Calculated properties

Task: estimate the HSE06 hybrid DFT result for ZrSnTe4 (Cmc21).
Answer: calculated least direct gap 0.58 eV

Task: estimate the HSE06 hybrid DFT result for ordered Cd0.75Zn0.25Se (No. 215).
Answer: calculated least direct gap 1.63 eV, calculated band gap with spin-orbit coupling 1.49 eV, density 5.43 g/cm³ and energy above competing phases 9 meV/atom

Task: estimate the HSE06 hybrid DFT result for PrVO4 (I41/amd) (remark: 4f levels left out).
Answer: calculated least direct gap 4.53 eV
When it is measured, the band gap is 3.06 eV (optical absorption).

Task: estimate the HSE06 hybrid DFT result for Ba3Ga4O9 (barium gallium oxide) (No. 2).
Answer: calculated least direct gap 4.76 eV, density 5.15 g/cm³ and energy above competing phases -30 meV/atom

Q: What does r²SCANh give for BaSc2(SO3)4 (No. 2)?
A: The calculated least direct gap is 5.01 eV, the density is 3.22 g/cm³ and the energy above competing phases is 108 meV/atom.

Q: What does HSE06 hybrid DFT give for NaGdGeO4 (No. 62)?
A: The calculated least direct gap is 5.54 eV and the calculated band gap with spin-orbit coupling is 5.42 eV.

Task: estimate the HSE06+D3 result for Ca2(CN2)F2 (No. 164).
Answer: calculated least direct gap 5.43 eV, density 2.69 g/cm³ and energy above competing phases 12 meV/atom

Q: What does HSE06 hybrid DFT give for BiGaO3 (bismuth gallium oxide) (No. 54)?
A: The calculated least direct gap is 3.17 eV.

Task: estimate the HSE06 hybrid DFT result for Li2ZrN2 (P-3m1).
Answer: calculated least direct gap 3.52 eV

Task: estimate the HSE06 hybrid DFT result for CsAgTe3 (cesium silver telluride) (No. 15).
Answer: calculated least direct gap 1.23 eV

Q: What does HSE06 hybrid DFT give for CaMnTe2 (calcium manganese telluride) (No. 115)?
A: The calculated least direct gap is 3.23 eV.

Q: What does HSE06 hybrid DFT give for KAgZrTe3 (Cmcm)?
A: The calculated least direct gap is 0.21 eV.

Q: What does HSE06 hybrid DFT give for RbTaO3 (rubidium tantalum oxide) (No. 160)?
A: The calculated least direct gap is 4.41 eV.

Q: What does HSE06 hybrid DFT give for Cs3ErTe3 (cesium erbium telluride) (No. 12) (remark: 4f levels left out)?
A: The calculated least direct gap is 2.90 eV and the calculated band gap with spin-orbit coupling is 2.73 eV.

Q: What does HSE06 hybrid DFT give for CsTeF5 (No. 62)?
A: The calculated least direct gap is 6.36 eV and the calculated band gap with spin-orbit coupling is 6.28 eV.

Task: estimate the HSE06 hybrid DFT result for CaSiTeO6 (P312).
Answer: calculated least direct gap 5.74 eV